Simulation summary

crystal, symmetry, functional, result, lab value
rock-salt NbC, -, HSE06, elastic constant C44 195.6 GPa; Poisson's ratio (Hill average) 0.219; longitudinal speed of sound in a polycrystal 8.996 km/s; transverse speed of sound in a polycrystal 5.399 km/s; elastic Debye temperature 798.6 K, "C44 = 150 GPa (rock salt, single crystal), Poisson's ratio = 0.22 (experiment of Brown et al. 1966), Debye temperature = 740 K (NaCl type, from elastic constants)"
Au3NbSe3Te, R3m, PET-OMat-S+D3(BJ) (machine-learned potential), elastic constant C44 19.14 GPa; Poisson's ratio (Hill average) 0.259; longitudinal speed of sound in a polycrystal 2.618 km/s; transverse speed of sound in a polycrystal 1.494 km/s; elastic Debye temperature 163.9 K, -
samarium iridium palladium silicide Sm2Ir3PdSi4, P-4m2, SevenNet-0 (machine-learned potential), elastic constant C44 27.91 GPa; Poisson's ratio (Hill average) 0.416; longitudinal speed of sound in a polycrystal 4.346 km/s; transverse speed of sound in a polycrystal 1.650 km/s; elastic Debye temperature 215.0 K, -
gold aluminum tin selenide AuAlSnSe4, I-4, PET-MAD-S 1.6 (machine-learned potential), elastic constant C44 0.60 GPa; Poisson's ratio (Hill average) 0.427, -
TaMnRh6, P4/mmm, MACE-MPA-0 (machine-learned potential), elastic constant C44 159.0 GPa; Poisson's ratio (Hill average) 0.275; longitudinal speed of sound in a polycrystal 5.812 km/s; transverse speed of sound in a polycrystal 3.240 km/s; elastic Debye temperature 439.8 K, -
Ga7N6Sb, R3m, SevenNet-0 (machine-learned potential), elastic constant C44 14.88 GPa; Poisson's ratio (Hill average) 0.337; longitudinal speed of sound in a polycrystal 4.829 km/s; transverse speed of sound in a polycrystal 2.396 km/s; elastic Debye temperature 332.5 K, -
PbCdSTe, R3m, MACE-MPA-0 (machine-learned potential), elastic constant C44 16.33 GPa; Poisson's ratio (Hill average) 0.441; longitudinal speed of sound in a polycrystal 2.754 km/s; transverse speed of sound in a polycrystal 0.894 km/s; elastic Debye temperature 99.87 K, -
WMoO6, P4/nmm, PET-OMAD-S (machine-learned potential), elastic constant C44 49.12 GPa; Poisson's ratio (Hill average) 0.260; longitudinal speed of sound in a polycrystal 6.667 km/s; transverse speed of sound in a polycrystal 3.799 km/s; elastic Debye temperature 522.1 K, -